formula  space group  system  method  remark  result  observed
orthorhombic iron aluminum gallium germanide Fe6AlGaGe4  Immm, No. 71  -  DFT-PBEsol  -  Fe3GaGe2–Fe3AlGe2 mixing energy (P6/mmm endmembers as reference) -0.542 meV per atom; ν_H 0.266; isotropic aggregate V_P 6.277 km/s; polycrystalline transverse sound velocity 3.546 km/s; Debye temperature from elastic wave velocities 488.5 K  -
tetragonal K4RbCsTe2H2  I4/mmm, No. 139  -4.5% uniaxial strain along [110]  DFT (r2SCAN)  -  V/N 33 Å^3/atom  -
rhombohedral lanthanum osmium hydride LaOsH6  R-3m, No. 166  -  MACE-MPA-0 (machine-learned potential)  doubtful: it relaxed to a cell whose proportions differ from the given one's by over 8%  K_0 62 GPa  -
rhombohedral calcium lanthanum tantalum oxide Ca2LaTaO6  R-3, No. 148  -  DFT (r2SCAN)  without LO-TO splitting  maximum zone-center phonon frequency (no LO-TO splitting) 764 cm^-1  -
In3GaTeSe2S  Cm  -  rVV10  -  arithmetic mean of the Voigt and Reuss shear moduli 12.87 GPa; polycrystalline Young's modulus (Hill) 33.13 GPa; maximum phonon frequency at Γ (simulation cell) 252.1 cm^-1; In4TeSe2S–Ga4TeSe2S mixing energy (Cm endmembers as reference) 27.47 meV per atom; ν_H 0.287  -
cubic intermetallic ZrAuCu4  F-43m, No. 216  -  DFT-PBEsol  -  enthalpy of formation -0.3 eV per atom  -
ScAlTa2O8  Cmmm  -  hybrid DFT (HSE06)  -  enthalpy of formation -3.1 eV per atom  -
orthorhombic Mg2SO  Cmmm, No. 65  +1.8% shear strain between [010] and [100]  DFT-PBEsol  -  lowest optical-branch frequency at the BZ center (negative for an imaginary mode) 52.71 cm^-1; mean clamped-ion dielectric constant 3.765; zero-frequency electronic refractive index (directional average) 1.940  -
fluorite-type CoSi2  -  -1% biaxial strain in the (111) plane  GFN1-xTB (tight binding)  -  V/N 14 Å^3/atom  unstrained CoSi2 (Fm-3m): volume = 12.87 Å³/atom (diffraction)
orthorhombic barium copper oxide Ba2CuO3  Immm, No. 71  -  MS-B86bl  -  V/N 17 Å^3/atom  -
Fr6S2IBr  P-6m2  -  DFT-PBEsol  without LO-TO splitting  maximum zone-center phonon frequency (no LO-TO splitting) 218 cm^-1  -
LiNbIrGa  F-43m  -  DFT (r2SCAN)  -  V/N 14 Å^3/atom  -
tetragonal ordered Sn0.1Ge0.3Si0.6  I-4m2, No. 119  -  DFT (LDA)  -  Debye temperature from elastic wave velocities 456.1 K  -
orthorhombic strontium magnesium selenide Sr2MgSe3  Immm, No. 71  on the lattice of Ca2MgSe3  DFT-PBEsol  -  calculated band-gap energy 1.8 eV  -
monoclinic strontium bismuth oxide SrBi2O4  C2/m, No. 12  +1.5% biaxial strain in the (100) plane  r2SCAN+D3(BJ)  -  lowest optical-branch frequency at the BZ center (negative for an imaginary mode) 34.42 cm^-1  -
TiIr2Cu  I4/mmm  -  DFT (LDA)  -  density of states within about 0.2 eV of the Fermi energy 0.813 states/eV per atom; average Fermi velocity 3.906 10⁵ m/s  -
orthorhombic intermetallic Sr2MgBi2  Cmc2_1, No. 36  -  TASK  -  reciprocal of the direction-averaged inverse hole effective mass 0.312 m_e  -
cubic intermetallic CeAg2Ga  Fm-3m, No. 225  -  DFT-PBEsol  -  K_0 89 GPa  -
monoclinic HgZn2AsI3  Pm, No. 6  +2.4% biaxial strain in the (010) plane  PET-OMAD-S (machine-learned potential)  without LO-TO splitting  maximum zone-center phonon frequency (no LO-TO splitting) 249 cm^-1  -
hexagonal copper fluoride CuF3  P6_322, No. 182  -  GAM  -  V/N 12 Å^3/atom  -
trigonal AlGa2N2As  P3m1, No. 156  -  DFT-PBEsol  -  K_0 119 GPa  -
laitakarite (Bi4Se3)  -  -  rVV10  -  V/N 32 Å^3/atom  volume = 30.08 Å³/atom (diffraction)
tetragonal strontium platinum hydride Sr2PtH4  I4/mmm, No. 139  -  LDA+SOC  -  lowest optical-branch frequency at the BZ center (negative for an imaginary mode) 90.71 cm^-1  -
rhombohedral Ra4SbP3H4  R3m, No. 160  -  hybrid DFT (HSE06)  -  calculated E_g (direct) 1.424 eV; reciprocal of the direction-averaged inverse hole effective mass 0.313 m_e  -